Simulation summary

Formula & Space group & Case & Method & Remark & Result & observed \\
\hline
orthorhombic NiPdSi$_{2}$ & Pmn2$_{1}$, No. 31 & Zn-for-Si substitution (Zn$_{Si}$) (site 2 of 2), 1 of 16 replaced & r²SCAN & - & electronic density of states near the Fermi level (within about 0.4 eV) 0.257 states/eV per atom & - \\
HfPdSi & Pnma & (010) surface, 3.9 Å film & PET-OMAD-S (machine-learned potential) & - & E$_{surf}$ 2.20 J/m2 & - \\
InGaAl2N4 & Pm & - & GGA-PBEsol & - & one-third of the trace of the high-frequency dielectric tensor 5.645; direction-averaged n(0) 2.376 & - \\
α-LiGaO2 & R-3m & (11-20) surface, 5.8 Å film & WC & - & theoretical smallest direct gap 2.551 eV & bulk LiGaO2 (orthorhombic, Pna21): band gap 5.6 eV \\
tetragonal TiLiO$_{2}$ & P4/mmm, No. 123 & F-for-O substitution (F$_{O}$) (next to 4 Li and 2 Ti), 1 of 16 replaced & GGA-PBE & - & electronic density of states near the Fermi level (within about 0.4 eV) 0.340 states/eV per atom & - \\
GeSiCSn & R3m & (11-20) surface, 7.5 Å film & GGA-PBE & - & E$_{surf}$ 1.04 J/m2 & - \\
orthorhombic PdCo$_{2}$ & Immm, No. 71 & - & GGA-PBEsol & - & lattice constant a 2.588 Å; unit cell dimension b 3.494 Å; lattice constant c 7.917 Å & - \\
Pb3SSeTe & I4mm & - & GGA-PBE & - & electron effective mass m* 0.43 m_e & - \\
trigonal W$_{3}$Zr$_{2}$HfN$_{6}$ & P3, No. 143 & - & MS2 & - & theoretical VBM–CBM gap 0.00 eV & - \\
WTaN2 & P-6m2 & - & GGA-PBE & - & electronic density of states near the Fermi level (within about 0.4 eV) 0.392 states/eV per atom & - \\
monoclinic SnSi$_{3}$ & C2/m, No. 12 & - & MACE-MPA-0 (machine-learned potential) & - & mean atomic volume 23.7 Å³ per atom & - \\
L12 lanthanum tristannide & Pm-3m, No. 221 & - & WC & doubtful: it includes the strain energy of another functional's geometry & E$_{f}$ -0.63 eV atom⁻¹ & formation enthalpy -242.8 kJ/mol (powder, direct calorimetry) \\